We ran r2SCAN on MgAl2O4 spinel (No. 227) and found that its calculated smallest direct gap is 6.21 eV. We ran HSE06 on orthorhombic GeS (Pnma) and found that its calculated smallest direct gap is 1.70 eV. When it is measured, the smallest direct gap is 1.6 eV (single crystal, room-temperature absorption). We ran r2SCANh on Cl6 W1 (No. 148) and found that its calculated smallest direct gap is 2.70 eV. We ran CAM-B3LYP on Al2 Be1 O4 (No. 62) (using the r²SCAN-relaxed structure) and found that its calculated smallest direct gap is 11.81 eV. In experiments on it, the band gap is 9.0 eV (single crystal, 300 K, estimate from VUV reflection and luminescence excitation spectra).